Calculated properties

We ran PET-OMat-S (machine-learned potential) on NbW4MoC6 [P-6m2, hexagonal] and found that its mean atomic volume is 11 Å^3/atom. When LaCu2AlO4 [C2/m] is calculated with GGA-PBEsol, the mean atomic volume is 14 Å^3/atom. When V3S4 [P63/m] is calculated with WC, the mean atomic volume is 16 Å^3/atom. Measurements on it find a volume of 16.91 Å³/atom (170 K, diffraction). When SnO2 [C2/c] is calculated with rev-vdW-DF2, the mean atomic volume is 16 Å^3/atom. In experiments on SnO2 (P42/mnm), the volume is 11.97 Å³/atom (diffraction).